When NbMnSi2 (No. 4) (+1.6% uniaxial deformation along [010], cell otherwise fixed) is calculated with GGA-PBEsol, the total magnetic moment per atom is 0.28 Bohr magnetons per atom.
When tetradymite-type Sb2SeTe2 (R-3m) (+3% uniaxial strain along [11-20]) is calculated with DFT-LDA (remark: without LO-TO splitting), the ω_max(Γ) is 176 cm^-1. In experiments on unstrained Sb2SeTe2 (rhombohedral tetradymite-type, R-3m), the highest zone-centre phonon is 168 cm⁻¹ (300 K, polarised micro-Raman).
When Be (No. 194) is calculated with GGA-PBEsol, the near-Fermi-level density of states (DOS, window half-width ≈ 0.2 eV) is 0.067 states/eV per atom.
We ran GGA-PBEsol on Ba2TiSnO6 (Fm-3m) and found that its lowest zone-center optical phonon frequency (negative if imaginary) is 120.2 cm^-1, its average electronic part of the relative permittivity is 5.314, its isotropically averaged refractive index n(λ → ∞) is 2.305 and its refractive index difference ne − no is 0.000.
When SnTi2Ba3O9 (No. 123) (under 4 GPa) is calculated with GGA-PBE, the computed band gap is 1.83 eV.
We ran HSE03 on LuLaO3 (No. 156) (+3% equibiaxial strain in (0001)) and found that its computed band gap is 4.97 eV. In the lab, unstrained LuLaO3 (perovskite, Pnma) shows an optical gap of 5.6 eV.
When H2PbFe2As2O10 (No. 12) (non-spin-polarized) is calculated with GGA-PBE, the ΔE relative to the FM-initialized calculation is 440.8 meV per Fe atom.
We ran GGA-PBE on FeCu2GeS4 (No. 42) and found that its longest Fe bond length in the first coordination shell is 2.298 angstrom.
When NbMn2Al (Fm-3m) (+1% biaxial strain in the (001) plane) is calculated with GGA-PBE, the density ρ is 6.998 g/cm^3, the average nearest-neighbor distance ⟨dNN⟩ is 2.607 angstrom, the shortest Nb–X distance (X in the first shell) is 2.607 angstrom, the longest Nb bond length in the first coordination shell is 2.607 angstrom and the perpendicular strain ε⊥ along the (001) normal is -0.919 %.
We ran r2SCAN+SOC on Si3As4 (No. 215) (in the unit cell of Ge3As4) and found that its bulk elastic modulus is 47 GPa.
We ran SevenNet-l3i5 (machine-learned potential) on Bi2Zn3 (No. 224) and found that its lowest zone-center optical phonon frequency (negative if imaginary) is -46.83 cm^-1.
When ScBe5 (No. 191) is calculated with GGA-PBE, the average volume per atom is 10.4 Å³/atom.
We ran PBE+D3(BJ) on GeSSe (No. 164) and found that its near-Fermi-level density of states (DOS, window half-width ≈ 0.2 eV) is 0.204 states/eV per atom.
We ran PET-OMat-S (machine-learned potential) on NbSiC2 (P3m1) (-2.4% biaxial strain in the (0001) plane, other dimensions held) and found that its strain energy is 19.61 meV per atom and its mean in-plane stress (negative in compression) is -10.91 GPa.
When a nanosheet of ScGeBiS4 is calculated with GGA-PBEsol, the directionally averaged hole effective mass (harmonic mean) is 0.446 m_e.
We ran GGA-PBE on Fe2ZrSi2 (I4/mmm) and found that its near-Fermi-level density of states (DOS, window half-width ≈ 0.2 eV) is 0.741 states/eV per atom.
We ran r2SCAN meta-GGA on Ti4CN3 (C2/m) (+0.75% biaxial strain in the (001) plane) and found that its computed band gap is 0.00 eV.
When Sn2Si3Ge5 (Imm2) (-1.5% uniaxial strain along [010]) is calculated with vdW-DF-cx, the average volume per atom is 24.2 Å³/atom.
When ZrHf3O8 (No. 121) (+3% equibiaxial strain in (100)) is calculated with GGA-PBE, the average volume per atom is 12.0 Å³/atom.
We ran PET-OMat-S (machine-learned potential) on NbHf2CN2 (No. 107) and found that its lowest zone-center optical phonon frequency (negative if imaginary) is 122.3 cm^-1.
We ran GGA-PBEsol on TaO2H (P4/mmm) and found that its average volume per atom is 14.1 Å³/atom.
We ran GGA-PBE on diaspore (HAlO2) and found that its formation enthalpy is -2.33 eV atom⁻¹. In experiments on HAlO2 (Pnma), the formation enthalpy is -1000 kJ/mol (evaluated fit to measured solubilities and phase equilibria).
When Ti2PbSrO6 (No. 25) (under 4 GPa) is calculated with GGA-PBE, the longest Ti bond length in the first coordination shell is 1.993 angstrom and the relative volume change is -11.54 %.
When Li4Ti5Ni3O16 (Cm) is calculated with PBE+U, the total magnetic moment per atom is 0.14 Bohr magnetons per atom.